Computed values

Formula, Space group, Case, Theory, Remark, Calculated bandgap [eV], expt.
YNiAuZn, "R3m, no. 160", -, PBEsol+DMFT, -, 0.00, -
Cd2MnSe3, "P63mc, no. 186", -, DFT (r2SCAN), not the ground state, 0.76, -
alpha-tellurium dioxide, -, -3% biaxial strain in the (110) plane, HISS, -, 4.59, "TeO2 (P41212): optical gap = 3.69 eV (from a Tauc plot for an indirect gap, at room temperature, by diffuse reflectance, on a powder)"
ordered Hf0.5Zr0.5Ge, "R-3m, no. 166", -, DFT (r2SCAN), -, 0.00, -
CsSnGaCl6, "P312, no. 149", -, hybrid DFT (HSE06), -, 3.88, -
Ru7Pd, "Im-3m, no. 229", on the lattice of Fe7Pd, DFT (LDA), -, 0.00, -
zinc cyanamide, "R-3m, no. 166", -, DFT (r2SCAN), -, 2.53, ZnCN2 (I-42d): band gap = 4.32 eV (indirect gap)
MgZn2S3, "I-4m2, no. 119", -, evGW0@r2SCAN, -, 4.16, -
LuSb2O4Cl, "P4/mmm, no. 123", "+2.4% biaxial strain in the (100) plane, other dimensions held", LC-ωPBE, -, 6.37, -
Na2BaSiSe4, I-42m, -, hybrid DFT (HSE06), -, 3.17, -
Li6BiSb, "P4/mmm, no. 123", -, ωB97X, -, 4.20, -
Cd3SnS3Te, "R3m, no. 160", -, hybrid DFT (HSE06), -, 1.98, -
Ga2AlInP4, Cm, -, hybrid DFT (HSE06), -, 1.25, -
double perovskite Ba2YSbO6, Fm-3m, -, B3PW91, -, 5.90, -
HfTiZnIn, P4mm, -, HSE03, -, 0.00, -
ordered Hg0.5Zn0.5Se, "Cm, no. 8", at 4 GPa, GW (G0W0@HSE06), -, 1.25, -
CuHg2As2O8, "P-1, no. 2", -, hybrid DFT (HSE06), doubtful: two programs disagree under PBEsol, 3.29, -
LaRhSiN, "P4/nmm, no. 129", -, HISS, -, 0.00, -
Sb4O2S2TeSe, "Cm, no. 8", -, DD-r2SCANH, -, 1.33, -
27R-silicon carbide, "R3m, no. 160", +1% uniaxial strain along [0001], GFN1-xTB (tight binding), -, 2.30, unstrained SiC (phase not stated): band gap = 3.1 eV (polytype with 50% hexagonality)
dimanganese phosphide, "P4/nmm, no. 129", -, hybrid DFT (HSE06), not the ground state, 0.00, "Mn2P (P-62m): band gap = 0 eV (a metal, no gap)"
yttrium oxytelluride, "I4/mmm, no. 139", +1.6% uniaxial strain along [100], hybrid DFT (HSE06), -, 1.55, -
Ag3AlGa2Se6, "P31m, no. 157", -, HISS, -, 1.47, -
K2CdSnS4, "C2, no. 5", -0.8% uniaxial strain along [010], hybrid DFT (HSE06), -, 2.95, unstrained K2CdSnS4 (monoclinic): band gap = 2.2 eV